Calculated properties

According to r2SCAN, L12 Pt3Sn (+1% (111) biaxial strain) has a minimum optical phonon frequency ω_min at the Γ point (imaginary modes negative) of 79.67 1/cm.

According to HISS, HfCu intermetallic (P4/nmm) (remark: without LO-TO splitting) has a maximum zone-center phonon frequency (no LO-TO splitting) of 179 1/cm.

At the PET-OMAD-S (machine-learned potential) level, C2GeSi (R3m) shows a bulk modulus B of 195 GPa.

According to r2SCAN, Cd3ZnO4 (Pm) (+5.4% shear strain between [001] and [010]) has a calculated E_gap of 0.25 eV. In experiments on unstrained Cd3ZnO4 (alloy, Fm-3m), the optical gap is 2.8 eV.

At the HSE06+D3(BJ) level, gallium bismuth selenide (GaBiSe) (P21/m) (in the unit cell of AlBiSe) shows a calculated E_gap of 0.68 eV.

At the r2SCAN level, Pd4CuAl3 intermetallic (P4/mmm) shows a basal-plane ρ_e-ph at 300 K of 7.392 μΩ cm, a ρ_c (phonon-limited, 300 K) of 8.299 μΩ cm, an electron-phonon coupling parameter of 0.330 and an electronic mean free path ℓ at 300 K of 15.76 nm.

At the GAM level, GeSi (R3) (at 2.5 GPa) shows a calculated E_gap of 0.00 eV. As measured, Si0.5Ge0.5 (alloy, amorphous) has an optical gap of 1.45 eV (film, hydrogenated a-Si,Ge:H, about 50 at.% Ge, glow discharge, Tauc plot).

According to MACE-MPA-0 (machine-learned potential), yttrium osmium hydride (YOsH6) (R-3m) (remark: doubtful: it relaxed to a cell whose proportions differ from the given one's by over 8%) has a minimum optical phonon frequency ω_min at the Γ point (imaginary modes negative) of -571.1 1/cm.

According to HSE06, yttrium niobium nitride (YNbN2) (P63/mmc) (remark: without LO-TO splitting) has a maximum zone-center phonon frequency (no LO-TO splitting) of 695 1/cm.

At the r2SCAN level, anti-CdI2-type OTi2 (P-3m1) shows a θ_D from the mean sound velocity of 699.5 K.

At the HSE06 level, tungsten aluminum carbide (W2AlC) (P63/mmc) (-2.25% (10-10) biaxial strain) shows a calculated E_gap of 0.00 eV.

According to HSE06, Cu2SnSb (R3m) (on the lattice of Au2SnSb) (remark: doubtful: a control may not isolate what it is meant to, or may not be quite as described) has a DOS within ~0.2 eV of E_F of 0.370 states/eV per atom and an average Fermi velocity of 7.710 10⁵ m/s.

At the SCAN level, Nb2TiMo intermetallic (Cmm2) shows a calculated E_gap of 0.00 eV.

At the mBEEF level, S6Se2Sn3W (P3m1) (remark: doubtful: it includes the strain energy of another functional's geometry) shows a heat of formation of -0.31 eV atom⁻¹.

At the r2SCAN level, silver aluminum sulfide (AgAlS2) (P3m1) (+0.5% (10-10) biaxial strain) shows an E_strain of 0.487 meV atom⁻¹ and a mean biaxial stress (tension positive) of 0.861 GPa.

At the r2SCAN level, GePtSiTi (Pmn21) shows an average volume per atom of 16.0 A^3/atom.

According to rVV10, tantalum iron cobalt silicide (TaFeCoSi) (F-43m) has a magnetization M of 0.50 μ_B/atom.

According to PBEsol+SOC, iron nickel telluride (FeNi2Te4) (C2/m) (+2% (001) biaxial strain) has a calculated E_gap of 0.00 eV.

According to BEEF-vdW, As2PSc6Se3 (C2/m) has an average volume per atom of 20.4 A^3/atom.

According to MACE-MPA-0 (machine-learned potential), magnesium copper zinc selenide (MgCuZn2Se4) (I-42m) has a bulk modulus B of 49 GPa.

According to r2SCAN-L, CsCl-type AlIr (-1.5% [001] uniaxial strain) has a DOS within ~0.2 eV of E_F of 0.335 states/eV per atom, an average Fermi velocity of 3.293 10⁵ m/s, an E_strain of 2.807 meV atom⁻¹ and a tension-positive uniaxial stress of -4.271 GPa.

According to SevenNet-0 (machine-learned potential), lanthanum aluminum indium carbide (La6AlInC2) (Fm-3m) has a θ_D from the mean sound velocity of 204.7 K.

At the r2SCAN level, Mg2Hg2SSe3 (P3m1) (-3% biaxial strain in the (10-10) plane) shows a minimum optical phonon frequency ω_min at the Γ point (imaginary modes negative) of 13.55 1/cm.

According to optB88-vdW, tungsten molybdenum nitride (WMo5N3) (P3m1) (remark: doubtful: it includes the strain energy of another functional's geometry) has a heat of formation of -0.35 eV atom⁻¹.

According to LDA, HfZrTiS6 (Cm) (remark: doubtful: it includes the strain energy of another functional's geometry) has a heat of formation of -1.60 eV atom⁻¹.

At the r2SCAN level, manganese iron zinc nitride (MnFe2ZnN) (P4/mmm) (+2% biaxial strain in (110), no Poisson relaxation) shows a minimum optical phonon frequency ω_min at the Γ point (imaginary modes negative) of 130.8 1/cm.

At the GAM level, LaNiGa5 intermetallic (P4/mmm) (remark: without LO-TO splitting) shows a maximum zone-center phonon frequency (no LO-TO splitting) of 225 1/cm.

According to HSE06, AlFeO3 (Amm2) (remark: not the ground state; doubtful) has a G_H of 49.52 GPa, an E_VRH of 135.4 GPa, a ν_VRH of 0.367, a longitudinal sound speed in the polycrystalline material of 7.651 km s⁻¹, a S-wave velocity of the polycrystalline material of 3.503 km s⁻¹ and a θ_D from the mean sound velocity of 532.3 K.

At the rev-vdW-DF2 level, chromium boride (CrB) (Cmcm) (+1.2% [100]/[010] shear strain) shows a calculated E_gap of 0.00 eV. When unstrained CrB (orthorhombic, Bf type, Cmcm) is measured, the band gap is 0 eV (metallic, no gap).

According to HSE06, thortveitite-type Ge2In2O7 (C2/m) (+2.4% [100]/[010] shear strain) has a minimum optical phonon frequency ω_min at the Γ point (imaginary modes negative) of 43.12 1/cm.

At the PBEsol level, cesium lithium phosphide (Cs3Li3P2) (R-3m) shows a G_H of 5.75 GPa, an E_VRH of 15.50 GPa, an elastic constant C11 of 27.56 GPa, an elastic constant C12 of 9.97 GPa and an elastic constant C13 of 12.67 GPa.

At the r2SCAN level, AgAl4 (R-3m) (-1% uniaxial strain along [11-20]) shows a lattice parameter c of 34.12 angstrom, a ρ of 4.440 g/cm^3, a mean nearest-neighbour (NN) spacing of 2.807 angstrom, a minimum first-shell coordination distance d_min of Ag of 2.814 angstrom, a maximum distance from Ag to its first-shell neighbors of 2.872 angstrom and a mean ε_trans of 0.342 %.